Simulation summary

At the DFT (PBEsol) level, monoclinic Ni$_{2}$PtFe (P2/m, no. 10) shows a volume of 12 Å³ per atom.

At the DFT (PBE) level, Laves phase CsBi2 (Fd-3m) shows a formation energy of -0.3 eV per atom.

According to DFT (PBE), tetragonal FeCuK$_{2}$H$_{6}$ (P4/mmm, no. 123) has a density of 2.993 g/cm³, a mean distance to the nearest neighbour of 1.878 Å, a lattice constant a of 3.513 Å, a lattice constant c of 9.153 Å and a mean distance from the H site to its first shell of neighbours of 1.729 Å.

At the HSE06@PBE level, rhombohedral MgPbSSe (R3m, no. 160) (remark: doubtful: the step to a band edge, which was taken from another method's bands, may not hold here) shows a theoretical band gap of 2.4 eV.

According to DFT (PBE), cubic Cu$_{6}$Ni$_{7}$Ge$_{2}$ (Fd$\bar{3}$m, no. 227) has a largest spin moment on one atom of 0.000 μB.

At the LAK level, hcp Os shows a density of states within about 0.2 eV of the Fermi level of 0.563 states/eV per atom and a mean Fermi velocity of 8.145 10⁵ m/s.

According to DFT (PBE), rhombohedral ZnGaInO$_{4}$ (R3m, no. 160) (-2% biaxial strain in the (0001) plane) has a theoretical band gap of 1.2 eV. When unstrained ZnGaInO4 (R-3m) is measured, the band gap is 3.27 eV (powder, optical gap).

According to SCAN, Cu2InAlO4 (P-3m1) (remark: doubtful: it includes the strain energy of another functional's geometry) has a formation energy of -1.7 eV per atom.